How well do first-principles methods describe LiDyO2 (P21/c)?

### Volume
| source | value | notes |
|---|---|---|
| r2SCAN | 12.93 Å³/atom | calculated |
| HSE06 | 12.95 Å³/atom | calculated |
| measured | 13.18 Å³/atom | diffraction |